First-principles data

Q: What does DFT-PBE give for hexagonal K5CoP2 (P6_3/mmc)?
A: The lattice constant a is 5.682 Å and the lattice constant c is 18.31 Å.

Q: What does DFT-PBEsol give for cubic BaTiO3 (Pm-3m) (biaxially strained by -4.5% in the (001) plane, cell otherwise fixed) (remark: without LO-TO splitting)?
A: The top optical phonon is 575 cm⁻¹.
In experiments on unstrained BaTiO3 (tetragonal perovskite, P4mm), the highest zone-centre phonon is 520 cm⁻¹ (powder, 300 K, Raman spectroscopy).